Simulation summary

Calculations on iron digermanide (FeGe2) (No. 69) with GGA-PBE yield a net magnetization of 0.00 Bohr magnetons per atom. Calculations on iron monoantimonide (FeSb) (No. 194) (spins alternating (0001) planes) with r²SCAN (remark: doubtful: it includes the strain energy of another functional's geometry) yield an energy relative to the ferromagnetically initialized state of 182.8 meV per Fe atom. With MACE-MPA-0 (machine-learned potential), we obtain for InGaAl6N8 (No. 12) a Hill shear modulus of 154.6 GPa, a Hill Young's modulus E_H of 381.9 GPa, a Poisson's ratio ν_H in the Hill approximation of 0.235, a speed of sound (longitudinal, polycrystalline) of 9.320 km s⁻¹, a polycrystalline shear wave velocity of 5.484 km s⁻¹ and a θ_D from elastic constants of 861.8 K. With MS2, we obtain for HgGa2As2 (No. 65) (remark: doubtful: it includes the strain energy of another functional's geometry) a formation enthalpy of 0.08 eV/atom. With r²SCAN+rVV10, we obtain for CdSn3O4 (No. 99) (on the lattice of MgSn3O4) (remark: doubtful: the gap is so narrow that the bands may be inverted) a hole effective mass (harmonic mean over directions) of 0.717 mₑ. With GGA-PBEsol, we obtain for Eu3Sb5O12 (No. 217) an atomic volume of 15.9 Å3/atom. In experiments on it, the volume is 16.80 Å³/atom (diffraction). Calculations on 8H-carborundum (-0.75% uniaxial strain along [11-20]) with GFN1-xTB (tight binding) yield a theoretical band-gap energy of 2.11 eV. Measurements on unstrained SiC (8H, P63mc) find a band gap of 2.86 eV (indirect, exciton gap). Calculations on NbWIr2O8 (No. 6) with GGA-PBEsol yield a formation enthalpy of -1.58 eV/atom. Calculations on ZnTiI6 (R-3) with PET-MAD-S 1.6 (machine-learned potential) yield a Hill shear modulus of 12.85 GPa, a Hill Young's modulus E_H of 32.84 GPa, a second-order elastic constant C11 of 39.04 GPa, a second-order elastic constant C12 of 12.98 GPa, a second-order elastic constant C13 of 15.81 GPa and a second-order elastic constant C33 of 59.29 GPa. Calculations on ZrMoN2 (No. 164) (+1% biaxial strain in the (11-20) plane) with LDA yield a theoretical band-gap energy of 0.00 eV. With LDA, we obtain for beta-Pb3P2O8 an atomic volume of 12.8 Å3/atom. In experiments on Pb3P2O8 (C2/c), the volume is 13.91 Å³/atom (298 K, diffraction). Calculations on La2YLuO6 (No. 6) (+1.6% biaxial strain in the (100) plane, other dimensions held) with GGA-PBE yield a mean nearest-neighbor separation of 2.291 Å, a shortest Lu nearest-neighbour distance of 2.215 Å and a largest Lu–ligand distance in the first coordination shell of 2.757 Å. Calculations on antiperovskite MgCNi3 with revTPSS yield a formation enthalpy of -0.12 eV/atom. Calculations on Mg3CdF8 (Cmmm) (+3% uniaxial strain along [100]) with PBE0@PBE yield a theoretical band-gap energy of 7.81 eV. Calculations on FePdNi2 (No. 160) (-3% uniaxial strain along [0001], other dimensions held) with r²SCAN yield a net magnetization of 1.19 Bohr magnetons per atom. With vdW-DF-C09, we obtain for anatase-type zirconium(IV) oxide a theoretical band-gap energy of 3.82 eV. Experimentally, ZrO2 (phase not stated) has a band gap of 5.8 eV (gate oxide).